According to PBE, VMo2NiSi2 (Pmma) has an average DOS within approximately ±0.4 eV of the Fermi level of 0.817 states/eV per atom.

According to LDA, iron palladium (R-3m) (-3% biaxial strain in the (0001) plane, other dimensions held) has a computed Eg of 0.0 eV.

According to PBE+D3(BJ), Nb2WMoS8 (Cm) (-2.4% biaxial strain in the (100) plane) has a longest Mo bond length in the first coordination shell of 2.402 Å and a strain perpendicular to the (100) plane of 0.805 %.

At the PBE level, Zn4S2SeTe (P3m1) shows a ΔEf of -0.6 eV per atom.

At the PBE level, NbVN2 (Pmma) shows a cell volume per atom of 10 Å³/atom.

According to EAM (force field), WTaCo6 (P-6m2) (at 20 GPa) has a cell volume per atom of 11 Å³/atom.

At the PBE level, Pb2FeNbO6 (Pmm2) shows a ΔEf of -1.7 eV per atom.

According to PBE, a free-standing 2D crystal of chromium triiodide has a computed Eg of 1.4 eV.

According to PET-OMat-S (machine-learned potential), nickel monosilicide (Pmmn) (+1.2% uniaxial strain along [010]) (remark: without LO-TO splitting) has an ω_max(Γ) of 420 cm-1. As measured, NiSi (Pnma) has a highest zone-centre phonon of 398 cm⁻¹ (film, Raman scattering at room temperature).

According to PBEsol, GST124 (R-3m) (-1% biaxial strain in the (0001) plane) has a strain perpendicular to the (0001) plane of 1.206 %.

At the PBEsol level, La3FeAl2O9 (P4/mmm) (+0.8% biaxial strain in the (001) plane) shows an average DOS within approximately ±0.4 eV of the Fermi level of 0.196 states/eV per atom, an electron spin polarization in an energy window around EF of -62.73 %, an E(ε) − E(0) of 1.646 meV/atom and an average in-plane stress (tensile positive) of 3.163 GPa.

According to PBE, VSiC2 (Pm) has an average DOS within approximately ±0.4 eV of the Fermi level of 0.519 states/eV per atom, an electron spin polarization in an energy window around EF of 13.36 % and a highest spin magnetic moment among all atomic sites of 0.577 Bohr magnetons.

According to PBE, Al4PN2Sb (P3m1) has a ΔEf of -0.5 eV per atom.

According to PBE, ZrTiS4 (P-3m1) (remark: doubtful: it includes the strain energy of another functional's geometry) has a ΔEf of -1.4 eV per atom.

At the SevenNet-0+D3(BJ) (machine-learned potential) level, ZrRuN2 (R-3m) (+3% uniaxial strain along [11-20], other dimensions held) shows a lowest optical phonon frequency at Γ (imaginary shown as negative) of -158.5 cm-1.

At the WC level, NiPd (R-3m) shows a total magnetic moment per atom of 0.5 μB/atom.

According to SevenNet-l3i5 (machine-learned potential), pyrochlore iridate Nd2Ir2O7 (+4.5% biaxial strain in the (001) plane) has an E(ε) − E(0) of 42.53 meV/atom and an average in-plane stress (tensile positive) of 11.48 GPa.

At the LDA level, wurtzite SiGe (P63mc) (remark: doubtful: it includes the strain energy of another functional's geometry) shows an E − E(Pmm2) of 13.41 meV/atom.

According to PBE+D3(BJ), In3GaSe2S2 (P3m1) (-3% biaxial strain in the (0001) plane, other dimensions held) has a hole conductivity effective mass (directional harmonic mean) of 0.275 mₑ, an E(ε) − E(0) of 15.98 meV/atom and an average in-plane stress (tensile positive) of -3.339 GPa.

At the PBEsol level, SiPbN2F2 (Cmmm) (at 5 GPa) (remark: doubtful) shows an average DOS within approximately ±0.2 eV of the Fermi level of 0.117 states/eV per atom.

At the r2SCAN+D3(BJ)-ATM level, SbP4TaO10 (Pc) (-1.5% biaxial strain in the (010) plane) shows a computed Eg of 1.8 eV.

According to PBEsol, Sn2GeSi3N8 (Pm) (-3% biaxial strain in the (001) plane) has a computed Eg^dir of 1.909 eV.

According to MACE-MPA-0 (machine-learned potential), Ba2ScTaO6 (Pmm2) (-1.5% uniaxial strain along [100]) has an E(ε) − E(0) of 2.576 meV/atom and a uniaxial stress (+ tensile, − compressive) of -3.837 GPa.

According to r2SCAN, LiNbO3-type InFeO3 (-1% biaxial strain in the (11-20) plane) (remark: not the ground state) has a total magnetic moment per atom of 1.0 μB/atom.